Computed values

Mn₂Fe₅Zn (I4/mmm) was studied in r²SCAN (remark: doubtful: it relaxed to a cell whose proportions differ from the given one's by over 8%), where its formation energy per atom equals 0.1 eV per atom. ZrIrGa₅ (P4/mmm) ((001) biaxial strain, ε = -1%) was studied in r²SCAN, where its cell volume per atom equals 17 Å³ per atom. Within r²SCAN, Ru₆Al₅Sn (Cmmm) is found to have a length of lattice vector a of 4.275 Å, a cell parameter along the b axis of 12.82 Å, a lattice parameter c of 6.048 Å, a volumetric mass density of 8.615 g/cm3 and an average nearest-neighbor distance ⟨d_NN⟩ of 2.584 Å. Measurements on unstrained Nb (Im-3m) find a volume of 18.56 Å³/atom (diffraction). Nb (uniaxial [001] strain of -1%) was studied in BEEF-vdW, where its cell volume per atom equals 18 Å³ per atom. V2NbCo3 (P4/mmm) was studied in RPA@PBEsol (remark: doubtful: it includes the strain energy of another functional's geometry), where its formation energy per atom equals -0.1 eV per atom. Co2Ge3 (C2/c) was studied in PBEsol, where its calculated band gap E_g equals 0.0 eV. alpha-alane (AlH₃) (under 20 GPa pressure) was studied in PBEsol (remark: without LO-TO splitting), where its highest phonon wavenumber at q = 0 (without LO–TO splitting) equals 2061 1/cm. In experiments on unstrained CdS (phase not stated), the density is 4.82 g/cm³ (single crystal, hexagonal, class 6mm). NaCl-type CdS ((110) biaxial strain, ε = -3%) was studied in HSE06, where its volumetric mass density equals 6.096 g/cm3, its average nearest-neighbor distance ⟨d_NN⟩ equals 2.648 Å, its shortest S–X distance (X in the first shell) equals 2.648 Å, its maximum first-shell bond length around sulfur equals 2.729 Å and its lattice strain Δd/d_0 of the (110) planes equals 2.850 %. Ga₄AlN₂As₃ (R3m) (under 10 GPa pressure) was studied in r²SCAN, where its electronic DOS in a window of about ±0.2 eV centered on the Fermi energy equals 0.054 states/eV per atom. La₄PdO₈ (Cmmm) was studied in PBEsol (remark: without LO-TO splitting), where its highest phonon wavenumber at q = 0 (without LO–TO splitting) equals 664 1/cm. Within r²SCAN, OsRuFe₂P₄ (Pm) is found to have a max. atomic spin moment m_s of 0.476 μB. Within HSE06+BSE, Mg4TiSnO8 (P-1) is found to have a binding energy E_b of the lowest-energy direct exciton of 1.282 eV, a lowest dipole-allowed exciton energy of 3.487 eV and a refractive index at λ = 589 nm from the Bethe–Salpeter equation of 2.000.